| compound | symmetry | case | lab value | method | remark | result |
|---|---|---|---|---|---|---|
| NbTiBa₂O₆ | P4/mmm, no. 123 | - | - | MACE-MPA-0 (machine-learned potential) | - | G_Hill 87.56 GPa; Young's modulus (Voigt–Reuss–Hill average) 221.7 GPa; elastic tensor component C11 285.7 GPa; elastic tensor component C12 96.84 GPa; elastic tensor component C13 98.69 GPa; elastic tensor component C33 263.1 GPa |
| rhombohedral antimony | R3̄m, no. 166 | (0001) plane strained biaxially by +2.25%, remaining dimensions unchanged | unstrained Sb (amorphous): band gap 0.1 eV | WC | - | theoretical band gap 0.00 eV |
| Ti₃WC₄ | R3̄m, no. 166 | +0.8% (101̄0) biaxial strain | - | revPBE | - | theoretical band gap 0.00 eV |
| Be₃HgMgS₅ | R3m, no. 160 | - | - | PBEsol | - | theoretical direct gap Eg,dir 1.367 eV |
| Zn₇S₅Se₂ | I4̄m2, no. 119 | +2.25% shear, axes [001] and [100] | - | Stillinger-Weber (force field) | - | strain energy 1.054 meV/atom; shear stress σs 0.729 GPa |
| CoRuTa₂ | P4/mmm, no. 123 | - | - | r2SCAN | not the ground state | electronic density of states near the Fermi level (within about 0.2 eV) 0.587 states/eV per atom; mean magnitude of the group velocity on the Fermi surface 3.695 10⁵ m/s; spin polarization P close to the Fermi level 34.85 %; largest local spin magnetic moment μ_spin 1.753 μB |
| titanium orthosilicate | I4̄, no. 82 | +0.5% (110) biaxial strain | - | PBE | - | average volume per atom 21.0 A^3/atom |
| ordered In₀.₅Al₀.₅N | Pmn2₁, no. 31 | - | - | PBE | - | average volume per atom 13.1 A^3/atom |
| Nb3MoN4 | Pmm2 | +3% uniaxial strain along [010] | - | LAK | - | electronic density of states near the Fermi level (within about 0.2 eV) 0.279 states/eV per atom |
| Na2HgGeO4 | Pmm2 | at 4.5 GPa | - | PBEsol | - | lattice parameter a 2.936 Å; b lattice parameter 4.252 Å; c 7.353 Å; ρ 6.932 g/cm3; average nearest-neighbor distance ⟨dNN⟩ 2.075 Å; min. Na–1NN distance 2.139 Å |
| CsCl-type PdMg | Pm3̄m, no. 221 | - | volume 15.19 Å³/atom (diffraction) | PBEsol | - | average volume per atom 15.6 A^3/atom |
| Bi₂CuO₆ | P4₂/mnm, no. 136 | - | - | r2SCAN | - | average volume per atom 12.7 A^3/atom |
| In₃Na | Pm3̄m, no. 221 | - | - | PET-OMAD-S (machine-learned potential) | - | average volume per atom 24.6 A^3/atom |
| ordered AlP₀.₂₅As₀.₇₅ | P4̄3m, no. 215 | +2% uniaxial deformation along [001], cell otherwise fixed | - | r2SCAN | - | strain energy 3.291 meV/atom; uniaxial stress σ (positive in tension) 2.404 GPa |
| NiPdCo₂ | Pmmm, no. 47 | - | - | PBE | without LO-TO splitting | ω_max(Γ) 245 cm⁻¹ |
| Pb₅SSe₂Te₂ | R3m, no. 160 | - | - | PBEsol | - | ρ 8.279 g/cm3; average nearest-neighbor distance ⟨dNN⟩ 3.074 Å; lattice parameter a 4.381 Å; c 53.62 Å; average first-shell bond length around the Pb site 3.103 Å |
| Hf₂SrBaO₆ | R3m, no. 160 | - | - | PBEsol | - | theoretical band gap 3.62 eV |
| In₂GaP₃ | I4̄m2, no. 119 | - | - | PBE | - | ρ 4.432 g/cm3; average nearest-neighbor distance ⟨dNN⟩ 2.493 Å; lattice parameter a 4.097 Å; c 17.51 Å; average nearest-neighbor distance at the 4-coordinate In site 2.561 Å |
| ordered Sn₂.₅Ge₀.₅C₂ | Imm2, no. 44 | - | - | PET-MAD-S 1.6 (machine-learned potential) | - | lowest zone-center optical phonon frequency (negative if imaginary) 68.76 cm⁻¹ |
| Mg3Zn5O8 | Pm | Pm order with 42% unlike pairs | - | SevenNet-l3i5 (machine-learned potential) | - | average volume per atom 12.3 A^3/atom |
| Pt4GeSi | C2/m | at 3 GPa | - | PBEsol | - | lattice parameter a 7.226 Å; b lattice parameter 3.916 Å; c 7.249 Å; ρ 15.59 g/cm3; average nearest-neighbor distance ⟨dNN⟩ 2.447 Å; min. Si–1NN distance 2.433 Å |
| anatase-type zirconia | I4₁/amd, no. 141 | +1.5% (001) biaxial strain | - | PBEsol | - | strain perpendicular to the (001) plane -1.865 % |
| SnTiPb₂O₆ | P4mm, no. 99 | +1.2% (110) biaxial strain | - | PBE | - | hole effective mass (harmonic mean over directions) 0.640 m₀ |
| SnGeSi₂O₈ | C2, no. 5 | - | - | LDA | - | hole effective mass (harmonic mean over directions) 3.263 m₀ |